According to SevenNet-l3i5+D3(BJ) (machine-learned potential), Zr2TiPtS8 (zirconium titanium platinum sulfide) (space group P2/m) has a volume of 19.6 Å³/atom.
At the DFT (r2SCAN) level, SrLaGa8 (space group C2/m) (+1.5% biaxial strain in the (001) plane) shows a volume of 20.9 Å³/atom.
According to DFT (r2SCAN), IrPtCu2Al2 intermetallic (space group Fmm2) has a volume of 14.4 Å³/atom.
At the rVV10 level, C10H8FNO2S (space group P-1) shows a volume of 10.2 Å³/atom. Measurements on it find a volume of 10.51 Å³/atom (113 K, diffraction).
According to PET-OMAD-S (machine-learned potential), Sc4Hf2TlIn (space group P4/mmm) (+0.75% biaxial strain in the (001) plane) has a volume of 22.3 Å³/atom.
At the rev-vdW-DF2 level, SrBi2S4 (strontium bismuth sulfide) (space group R-3m) shows a volume of 26.5 Å³/atom.
According to MACE-MPA-0 (machine-learned potential), CoAuCuBi3 intermetallic (space group P-3m1) ((11-20) plane strained biaxially by -1.6%) has a volume of 22.1 Å³/atom.
At the DFT (r2SCAN) level, CrMoAs2 (space group Pmc21) (at 12 GPa) shows a volume of 14.2 Å³/atom.
According to DFT (r2SCAN), BaZn2As2 (barium zinc arsenide) (space group P-3m1) ((0001) plane strained biaxially by -1%) has a volume of 23.8 Å³/atom. Measurements on unstrained BaZn2As2 (Pnma) find a volume of 23.19 Å³/atom (diffraction).
According to MACE-MPA-0 (machine-learned potential), Ca2MgAg4Al3 intermetallic (space group P-4m2) has a volume of 21.7 Å³/atom.
According to DFT (r2SCAN), V2CoSn intermetallic (space group Immm) has a volume of 14.0 Å³/atom.
According to PET-OMat-S+D3(BJ) (machine-learned potential), CBr3F3Ge (space group C2/m) (at 1 GPa) has a volume of 22.4 Å³/atom.
According to CHGNet 0.3.0 (machine-learned potential), La2NiZnO6 (lanthanum nickel zinc oxide) (space group R-3) has a volume of 11.9 Å³/atom.
At the hybrid DFT (HSE06) level, Fe7Ni2 intermetallic (space group P-31m) shows a volume of 12.3 Å³/atom.
At the hybrid DFT (HSE06) level, NbMoAl6 intermetallic (space group P4/mmm) shows a volume of 15.3 Å³/atom.
According to DFT-PBEsol, Fe3CoPd2Ni6 intermetallic (space group P4mm) ((110) plane strained biaxially by +1%) has a volume of 11.6 Å³/atom.
According to BEEF-vdW, L12 Pd3Sn (space group Pm-3m) has a volume of 16.9 Å³/atom. Experimentally, it has a volume of 15.71 Å³/atom (diffraction).
At the SOGGA level, CeCo3B2 (cerium cobalt boride) (space group P6/mmm) shows a volume of 10.6 Å³/atom. In the lab, it shows a volume of 11.23 Å³/atom (diffraction).
According to hybrid DFT (HSE06), ordered Hf0.2Ti0.8N (space group I4/mmm) (uniaxial strain ε = +2.25% along [110]) has a volume of 10.0 Å³/atom.
At the DFT (r2SCAN) level, HgZn3S2Te2 (space group R3m) shows a volume of 25.4 Å³/atom.
According to SevenNet-0 (machine-learned potential), BaBi2Al2O7 (barium bismuth aluminum oxide) (space group R32) has a volume of 18.4 Å³/atom.
According to hybrid DFT (HSE06), NbP2 (space group C2/m) (+2% biaxial strain in the (001) plane) has a volume of 16.1 Å³/atom.
According to DFT (LDA), W3CrO12 (tungsten chromium oxide) (space group Cm) has a volume of 13.3 Å³/atom.
According to DFT (r2SCAN), InZnVF6 (indium zinc vanadium fluoride) (space group P312) (alternating spin-up and spin-down (0001) planes) has a volume of 16.1 Å³/atom.